First-principles data

Compound  Space group  Functional  Result  observed
AgMgLa  I4/mmm, tetragonal  DFT (r2SCAN)  ρ 5.704 g/cm3; ⟨d_NN⟩ 2.922 Å; unit-cell parameter a 4.599 Å; c lattice constant 14.92 Å; mean distance between the lanthanum site and the 9 closest atoms 3.445 Å  -
Ni6HfSb  P4/mmm, tetragonal  DFT (r2SCAN)  ρ 10.77 g/cm3; ⟨d_NN⟩ 2.606 Å; unit-cell parameter a 3.702 Å; c lattice constant 7.345 Å; mean distance between the antimony site and the 12 closest atoms 2.609 Å  -
K3TeF  Pm-3m, cubic  DFT (r2SCAN)  ρ 3.017 g/cm3; ⟨d_NN⟩ 2.846 Å; unit-cell parameter a 5.256 Å; mean distance between the potassium site and the 2 closest atoms 2.628 Å  a = 5.255 Å (powder X-ray diffraction)
V2CrCo6Al3  Immm  DFT (r2SCAN)  ρ 7.006 g/cm3; ⟨d_NN⟩ 2.454 Å; unit-cell parameter a 4.031 Å; lattice parameter b 5.724 Å; c lattice constant 12.09 Å; average distance from Cr to its 8 nearest neighbors 2.505 Å  -
YBaS2F  P4/mmm, tetragonal  DFT (r2SCAN)  ρ 4.141 g/cm3; ⟨d_NN⟩ 2.626 Å; unit-cell parameter a 5.344 Å; c lattice constant 4.343 Å; mean distance between the sulfur site and the 2 closest atoms 2.672 Å  -
PbGe5Si2  P3m1, trigonal  DFT (r2SCAN)  ρ 5.411 g/cm3; ⟨d_NN⟩ 2.455 Å; unit-cell parameter a 4.050 Å; c lattice constant 13.54 Å; mean distance between the lead site and the 4 closest atoms 2.652 Å  -
ZrGe5O3  P31m  DFT-PBEsol  ρ 6.270 g/cm3; ⟨d_NN⟩ 2.199 Å; unit-cell parameter a 5.238 Å; c lattice constant 5.600 Å; mean distance between the germanium site and the 3 closest atoms 2.411 Å  -
InPt  R-3m, rhombohedral  DFT (r2SCAN)  ρ 14.54 g/cm3; ⟨d_NN⟩ 2.840 Å; average distance from Pt to its 8 nearest neighbors 2.843 Å  -
Zr3Pt2LiZn3  P-62m  DFT (r2SCAN)  ρ 9.286 g/cm3; ⟨d_NN⟩ 2.646 Å; unit-cell parameter a 7.217 Å; c lattice constant 3.436 Å; mean distance between the lithium site and the 9 closest atoms 2.667 Å  -
Sr4As2N  I4/mmm, tetragonal  DFT (r2SCAN)  ρ 4.318 g/cm3; ⟨d_NN⟩ 2.743 Å; unit-cell parameter a 4.943 Å; c lattice constant 16.19 Å; mean distance between the arsenic site and the 9 closest atoms 3.393 Å  -
Pd7Sr  Fm-3m, cubic  DFT (r2SCAN)  ρ 10.51 g/cm3; ⟨d_NN⟩ 2.854 Å; unit-cell parameter a 8.072 Å; mean distance between the strontium site and the 12 closest atoms 2.854 Å  -
Al3Cu3Pt2  P-62m, hexagonal  DFT (r2SCAN)  ρ 9.832 g/cm3; ⟨d_NN⟩ 2.537 Å; unit-cell parameter a 6.816 Å; c lattice constant 2.778 Å; mean distance between the platinum site and the 11 closest atoms 2.651 Å  -
cubic BaCl2  Fm-3m  DFT (r2SCAN)  ρ 3.507 g/cm3; ⟨d_NN⟩ 3.175 Å; unit-cell parameter a 7.333 Å; average distance from Ba to its 8 nearest neighbors 3.175 Å  a = 7.34 Å (fluorite); BaCl2 (α, monoclinic): density 3.856 g/cm³ (297 K)
lanthanum digermanide  R-3m, rhombohedral  DFT (r2SCAN)  ρ 6.206 g/cm3; ⟨d_NN⟩ 2.763 Å; unit-cell parameter a 3.996 Å; mean distance between the lanthanum site and the 8 closest atoms 3.218 Å  LaGe2 (α-ThSi2 type, I41/amd): density 7.059 g/cm³ (pycnometric)
SrLuPt2Ga2  P-3m1  DFT (r2SCAN)  ρ 10.22 g/cm3; ⟨d_NN⟩ 2.753 Å; unit-cell parameter a 4.402 Å; c lattice constant 7.665 Å; mean distance between the lutetium site and the 12 closest atoms 2.980 Å  -
PtInHf4N2  P-6m2, hexagonal  DFT (r2SCAN)  ρ 13.64 g/cm3; ⟨d_NN⟩ 2.426 Å; unit-cell parameter a 3.230 Å; c lattice constant 14.18 Å; mean distance between the platinum site and the 12 closest atoms 3.024 Å  -